First-principles data

cubic EuTiO₃ by BEEF-vdW → energy of formation -3.16 eV/atom
Ti₅Ge₃ in P6₃/mcm by r2SCAN-L → energy of formation -0.68 eV/atom; vs expt.: formation enthalpy = -558.4 kJ/mol (powder, 298 K, Knudsen effusion mass spectrometry)
Mo₂S₃ in P2₁/m by vdW-DF2 → spin moment of Mo 0.00 μB
KNb3O8 in Cmcm by HSE06+D3 → lattice constant a 3.770 Å, lattice constant b 21.045 Å, lattice constant c 8.865 Å; vs expt.: a = 3.799, b = 21.16, c = 8.903 Å (diffraction, on the paper's own axes)
RbBiGeS₄ in P2₁/c by B3LYP (remark: it relaxed far from the starting structure) → theoretical band gap 3.61 eV; vs expt.: RbBiGeS4 (monoclinic): band gap = 2.23 eV
MgAl2O4 spinel in Fd-3m by BEEF-vdW (remark: without LO-TO splitting) → top optical phonon 738 cm-1; vs expt.: highest zone-centre phonon = 768 cm⁻¹ (cubic spinel, single crystal, confocal Raman)
stephanite (Ag₅SbS₄), using the r²SCAN-relaxed structure by r2SCANh → theoretical band gap 1.59 eV; vs expt.: band gap = 1.62 eV (stephanite, powder, diffuse reflectance spectroscopy)
RbCoF₃ in Pm-3m by revPBE → lattice constant a 4.244 Å; vs expt.: a = 4.116 Å (perovskite)
ferroelectric Sn₂P₂S₆, using the r²SCAN-relaxed structure by QSGW → theoretical band gap 3.65 eV
K₂CuIn₃Se₆ in C2/c by LDA → lattice constant a 11.285 Å, lattice constant b 11.288 Å, lattice constant c 20.880 Å, cell angle β 98.07 degrees
Fe₂Mo₃O₈ in P6₃mc, using the r2SCAN+U-optimized structure by CAM-B3LYP → theoretical band gap 5.29 eV; vs expt.: band gap = 1.0 eV (polar hexagonal A2Mo3O8 (kamiokite type), single crystal, optical transmittance)
monazite-type EuPO₄ by PBE0 → volume 11.8 Å³/atom; vs expt.: volume = 11.57 Å³/atom (diffraction)